Simulation summary

Crystal	Symmetry	System	Functional	V/N [Å³ per atom]	experiment
TiPdGe	No. 62	under uniaxial strain of +0.5% in the [001] direction	MACE-MPA-0 (machine-learned potential)	15.7	unstrained TiPdGe (P-62m): volume = 15.52 Å³/atom (293 K, diffraction)
carbon diselenide	No. 167	P = 1 GPa	DFT (LDA)	23.3	-
Sr2TaNO3	No. 71	(001) in-plane biaxial strain of +3%	DFT-PBEsol	15.1	-
neon	No. 194	-	PET-MAD-S 1.6+D3(BJ) (machine-learned potential)	16.8	-
ordered AgSn1.5Si0.5As3	No. 1	-	DFT-r2SCAN	26.3	-
zincblende titanium nitride	-	-	DFT-r2SCAN	12.0	TiN (Fm-3m): volume = 9.49 Å³/atom (diffraction)
pyrochlore bismuth iridate	-	under uniaxial strain of +1.6% in the [111] direction	PET-MAD-S 1.6 (machine-learned potential)	12.7	-
AgSbSe	No. 62	under uniaxial strain of +0.8% in the [001] direction	SG4	28.4	-
C20H28F2O4	No. 14	-	HSE06+D3(BJ)	8.6	-
Ga4Si2TeSe	I-4	at 2 GPa	DFT-r2SCAN	23.7	-
Te2SeSO8	Cm	-0.5% uniaxial strain along [010]	DFT-r2SCAN	15.2	-
manganese carbodiimide	No. 166	-	DFT-PBEsol	10.9	-